Computed values

According to PET-OMAD-S (machine-learned potential), SrHCl [P4/nmm] has a bulk modulus of 42 GPa. According to GGA-PBEsol, V2C [P-3m1] has a bulk modulus of 238 GPa. According to GGA-PBEsol, MgGeN2 [R-3m] has a bulk modulus of 198 GPa. At the PET-OMAD-S (machine-learned potential) level, beta-LiPb shows a bulk modulus of 34 GPa. At the PET-OMAD-S (machine-learned potential) level, wurtzite ZnS [P63mc] (pressure: 5 GPa) shows a bulk modulus of 98 GPa. Experimentally, ZnS (P63mc) at ambient pressure has a bulk modulus of 80 GPa (energy-dispersive x-ray diffraction in a diamond anvil cell). At the PET-OMAD-S (machine-learned potential) level, GaBSb2 [P-4m2] shows a bulk modulus of 69 GPa. At the GGA-PBEsol level, vacancy-ordered double perovskite Cs2PbCl6 [Fm-3m] shows a bulk modulus of 11 GPa. According to GGA-PBEsol, rutile SnO2 [P42/mnm] (started as Pnnm) has a bulk modulus of 192 GPa. In the lab, it shows a bulk modulus of 203 GPa (rutile). At the GGA-PBEsol level, B3 AlSb shows a bulk modulus of 54 GPa. In experiments on it, the bulk modulus is 58.1 GPa. At the GGA-PBEsol level, wurtzite GaN [P63mc] (+0.8% isotropic strain within the (11-20) plane) shows a bulk modulus of 181 GPa. Experiment gives unstrained GaN (wurtzite, P63mc) a bulk modulus of 210 GPa (300 K, adiabatic, from the measured elastic constants). At the GGA-PBEsol level, InGaB2N4 [I-4] shows a bulk modulus of 246 GPa. According to GGA-PBEsol, WSi [Pm-3m] has a bulk modulus of 250 GPa. At the GGA-PBEsol level, SrGaGeH [P3m1] shows a bulk modulus of 52 GPa. At the GGA-PBEsol level, Ga2BAs2Sb [I-4m2] shows a bulk modulus of 76 GPa. At the GGA-PBEsol level, 2H-CuScO2 shows a bulk modulus of 149 GPa. According to GGA-PBEsol, LaHg [R-3m] has a bulk modulus of 59 GPa. At the PET-OMAD-S (machine-learned potential) level, hexagonal HfB2 (pressure: 10 GPa) shows a bulk modulus of 263 GPa. Experimentally, HfB2 (P6/mmm) at ambient pressure has a bulk modulus of 222 GPa. At the MACE-MPA-0 (machine-learned potential) level, Al3Ag [P4/mmm] (on the lattice of Ru3Ag) shows a bulk modulus of 172 GPa. At the r²SCAN level, BaTiF6 [R-3m] (fixed BaGeF6 cell) shows a bulk modulus of 74 GPa. At the GGA-PBEsol level, CrW3 [Fm-3m] shows a bulk modulus of 309 GPa. At the PET-OMAD-S (machine-learned potential) level, rock-salt SrO [Fm-3m] (at 9 GPa) shows a bulk modulus of 131 GPa. As measured, SrO (Fm-3m) at ambient pressure has a bulk modulus of 91 GPa. According to GGA-PBEsol, MgZnSSe [P3m1] has a bulk modulus of 60 GPa. According to GGA-PBEsol, MgZn2SeTe2 [I-4m2] has a bulk modulus of 49 GPa. At the GGA-PBEsol level, rocksalt MgS shows a bulk modulus of 78 GPa. Measurements on it find a bulk modulus of 78.9 GPa (powder, high-pressure equation of state).